Computed values

Rb₂WClI₄Br (I4mm, No. 107) / PBEsol / calculated energy band gap: 0.00 eV
(110) calcium stannate surface (Cmcm, No. 63), 9.0 Å film / r2SCAN+D3(BJ)-ATM / calculated energy band gap: 2.15 eV; vs expt.: bulk CaSnO3 (Pnma): band gap 4.6 eV (powder, diffuse reflectance)
(110) Ti₂Ni₂AlBi surface (I-42d, No. 122), 10.3 Å film / HSE06 / calculated energy band gap: 0.34 eV
Sc3Sb2Te, (010) film, about 12 Å thick ({110} on the underlying cubic axes), with As for the outermost Sb / HSE06 / calculated energy band gap: 0.00 eV
Ge3C (Imm2), (010) surface, 11.8 Å film / HSE06 / calculated energy band gap: 0.00 eV
(100) Pd₂AgSn₈ surface (C2/m, No. 12), 8.2 Å film / TM / calculated energy band gap: 0.00 eV
(001) Hf₄NbN₄ surface (I4/m, No. 87), 9.1 Å film / PBEsol / calculated energy band gap: 0.00 eV
Co₃PdNi₂ (P4/mmm, No. 123) / HSE06 / calculated energy band gap: 0.00 eV